DFT results

VRuRh₆Ir (Fmm2)
functional: r²SCAN
cell volume per atom: 13.7 Å³ per atom

TaBi7H2 (C2/m)
functional: r²SCAN
cell volume per atom: 29.5 Å³ per atom

Ni₂B (Fddd)
functional: r²SCAN
cell volume per atom: 8.5 Å³ per atom
expt.: Ni2B (I4/mcm): volume = 8.82 Å³/atom (diffraction)

Bi₂Sn₂Se₅ (P3̄m1)
functional: HSE06+D3
cell volume per atom: 26.7 Å³ per atom

NiV(PO₄)₂ (P2₁/m)
functional: r2SCAN+U
cell volume per atom: 11.1 Å³ per atom

Hf₅OsGe₃ (P6₃/mcm)
functional: GGA-PBEsol
cell volume per atom: 18.2 Å³ per atom

YTaIr₂Sb₂ (Pmn2₁)
functional: r²SCAN
cell volume per atom: 21.5 Å³ per atom

CaMg2Sn2 (P-3m1)
functional: r2SCAN+rVV10
cell volume per atom: 27.9 Å³ per atom

BaCeN₂ (Cm)
functional: r²SCAN
cell volume per atom: 18.7 Å³ per atom

SrMg₂Pd₂ (I4/mmm)
functional: r²SCAN
cell volume per atom: 22.1 Å³ per atom

BaPr4Cu4 (Immm)
functional: r2SCAN+rVV10
cell volume per atom: 27.4 Å³ per atom

MgIn6As4Se4 (P-42m)
functional: r2SCAN+rVV10
cell volume per atom: 28.2 Å³ per atom

Hf₂Nb₃Cu₂ (P4/nmm)
functional: r²SCAN
cell volume per atom: 17.3 Å³ per atom

TiMo₃N₄ (Amm2)
functional: r²SCAN
cell volume per atom: 9.9 Å³ per atom

LaBS₃ (Pna2₁)
functional: r²SCAN
cell volume per atom: 21.3 Å³ per atom

CsDyCdSe₃ (Cmcm)
functional: r2SCAN+rVV10
cell volume per atom: 30.9 Å³ per atom
expt.: volume = 31.00 Å³/atom (153 K, diffraction)

YRu3B2 (P6/mmm)
functional: GGA-PBEsol
cell volume per atom: 12.9 Å³ per atom
expt.: volume = 13.13 Å³/atom (diffraction)

Cs₂LiTaO₄ (Fddd)
functional: r2SCANh
cell volume per atom: 21.6 Å³ per atom

AlTa₃O₃N₄ (Amm2)
functional: r²SCAN
cell volume per atom: 12.3 Å³ per atom

PbCO₃ (R3m)
functional: rev-vdW-DF2
cell volume per atom: 13.2 Å³ per atom
expt.: PbCO3 (Pnma): volume = 13.54 Å³/atom (diffraction)

ZnBe₄O₅ (I4̄)
functional: r2SCAN+U
cell volume per atom: 7.7 Å³ per atom

Ba2Zn2ClF7 (P21/m)
functional: r²SCAN
cell volume per atom: 15.8 Å³ per atom
expt.: volume = 15.92 Å³/atom (diffraction)

Ba₂CdNbO₆ (I4/m)
functional: r²SCAN
cell volume per atom: 14.7 Å³ per atom

CuSe (P4/nmm)
functional: r²SCAN
cell volume per atom: 19.6 Å³ per atom
expt.: CuSe (P63/mmc): volume = 19.31 Å³/atom (diffraction)

delafossite AgAlO₂ (R3̄m)
functional: HSE
cell volume per atom: 11.0 Å³ per atom
expt.: AgAlO2 (P63/mmc): volume = 11.09 Å³/atom (diffraction)

Zr₄Nb₄C₃N₅ (P4mm)
functional: r²SCAN
cell volume per atom: 11.7 Å³ per atom

ScTe₃ (Cmcm)
functional: r2SCAN+rVV10
cell volume per atom: 28.0 Å³ per atom

MoTc₂Ga (Fm3̄m)
functional: GGA-PBEsol
cell volume per atom: 14.3 Å³ per atom

SrPbLa2Ni2Ru2O12 (R3)
functional: r²SCAN
cell volume per atom: 12.1 Å³ per atom

Ga₃AsS₃ (R3m)
functional: r2SCAN+rVV10
cell volume per atom: 21.3 Å³ per atom

DyHg7 (I4/mmm)
functional: r²SCAN
cell volume per atom: 23.8 Å³ per atom

BiMgZnAlTe2 (P3m1)
functional: r2SCAN+rVV10
cell volume per atom: 31.1 Å³ per atom